Calculated properties

formula, space group, system, theory, result, experiment
orthorhombic B4HfMn2, "Immm, #71", -, r2SCAN, density 8.53 g/cm³; cohesive energy 6.00 eV per atom; DOS at the Fermi level 0.27 per eV per atom, -
tetragonal Ga9Ir2Np3, "I4/mmm, #139", -, r2SCAN, V/N 19.2 A^3/atom, -
scheelite-type BaO4W, -, -, r2SCAN, formation energy -2.88 eV per atom, formation enthalpy = -2.91 eV/atom (298 K)
orthorhombic CdCs2S2, "Ibam, #72", -, r2SCAN, density 4.16 g/cm³; formation energy with respect to competing phases -42 meV per atom; cohesive energy 2.87 eV per atom, -
monoclinic CuF5Ni, "C2, #5", -, r²SCAN+U, largest atomic magnetic moment 1.80 μB; μ_0M_s 0.61 T, -
triclinic Cl4MoTl, "P-1, #2", -, r²SCAN+rVV10, V/N 24.3 A^3/atom, -
rhombohedral As2K4Na, "R-3m, #166", -, HSE06, calculated Eg^dir 0.24 eV, -
hexagonal HgS2Ta, "P-6m2, #187", -, r²SCAN+rVV10, V/N 21.4 A^3/atom, -
tetragonal Br2F4Rb2Te, "I4/mmm, #139", -, r²SCAN+rVV10, net magnetic moment μ 0.00 μ_B/atom, -
monoclinic AgF2Tl, "C2/c, #15", -, HSE06, calculated Eg^dir 2.75 eV, -
rhombohedral SiTa2Te2, "R3m, #160", -, r2SCAN, calculated energy gap 0.00 eV, -
tetragonal BeCa2N4Y2, "I4/mmm, #139", -, r2SCAN, density 4.14 g/cm³; formation energy with respect to competing phases 23 meV per atom; cohesive energy 5.41 eV per atom, -
Mn2TiGa, Fm-3m, -, r2SCAN, density 6.63 g/cm³; cohesive energy 3.77 eV per atom; DOS at the Fermi level 0.691 per eV per atom, -
cubic F6ReSn, "Fm-3m, #225", -, r2SCAN, net magnetic moment μ 0.00 μ_B/atom, -
LiSrAlSb2, P3m1, -, HSE06, calculated Eg^dir 0.44 eV, -
tetragonal CsI2In, "P4/mmm, #123", -, r²SCAN+rVV10, density 5.06 g/cm³; cohesive energy 2.70 eV per atom, -
BeF2, I-4, -, PBE, formation energy -3.21 eV per atom, "BeF2 (P3121): formation enthalpy = -3.547 eV/atom (298 K, Kubaschewski thermochemical tables)"
monoclinic Cl2Mo, "C2/m, #12", -, r²SCAN+U+rVV10, V/N 26.4 A^3/atom, Cl2Mo (Cmce): volume = 24.79 Å³/atom (diffraction)
orthorhombic CsCuSe, "Cmcm, #63", -, r2SCAN, net magnetic moment μ 0.00 μ_B/atom, -
hexagonal CsFe3Sb5, "P6/mmm, #191", -, r2SCAN, density 6.10 g/cm³; formation energy with respect to competing phases 65 meV per atom; cohesive energy 3.13 eV per atom; DOS at the Fermi level 0.44 per eV per atom, -
monoclinic B2O6SiSr, "C2/c, #15", -, PBE, density 4.35 g/cm³; formation energy with respect to competing phases 310 meV per atom; cohesive energy 6.18 eV per atom, -
Rb2SiOSe2, C2/m, -, HSEsol, V/N 30.1 A^3/atom, -
monoclinic K2Pb2S3, "C2/c, #15", -, r²SCAN+rVV10, density 4.45 g/cm³; cohesive energy 3.43 eV per atom, -
cubic Cu2LiSi, "Fm-3m, #225", compare: elements, PBEsol, volume calculated with the PBEsol functional 11.45 A^3/atom; PBEsol formation enthalpy ΔHf at 0 K -0.252 eV per atom, volume = 12.04 Å³/atom (diffraction)
(H3O)Na2(HF)(HF2)2F, C2/m, orbitals: F H Na O, r²SCAN+rVV10, proportion of oxygen p states at the bottom of the conduction band of a free-standing single layer 0.0 %, -
hexagonal Cl3Zr, "P-62m, #189", -, r²SCAN+rVV10, calculated energy gap 0.48 eV, -
trigonal KPSn, "P-3m1, #164", -, r²SCAN+rVV10, density 3.59 g/cm³; formation energy with respect to competing phases 25 meV per atom; cohesive energy 3.09 eV per atom, -
hexagonal LuSiZn, "P6_3/mmc, #194", -, r2SCAN, density 8.13 g/cm³; formation energy with respect to competing phases -40 meV per atom; cohesive energy 4.12 eV per atom; DOS at the Fermi level 0.24 per eV per atom, -
monoclinic Cs4NiSn4, "C2/c, #15", -, HSE06, calculated Eg^dir 0.62 eV, -
tetragonal AlBCu2S4, "P-42m, #111", -, HSE06, calculated energy gap 2.17 eV, -
Ni3TeO6, R3, -, HSE06, calculated Eg^dir 3.30 eV, "band gap = 2.6 eV (single crystal, optical transmittance)"
tetragonal CuNiO2, "P4/mmm, #123", -, r²SCAN+U, largest atomic magnetic moment 1.67 μB; μ_0M_s 0.00 T; magnitude of the spin polarization at the Fermi level 0.0 %; energy of the lowest non-ferromagnetic order relative to the ferromagnetic state -72 meV per magnetic atom, -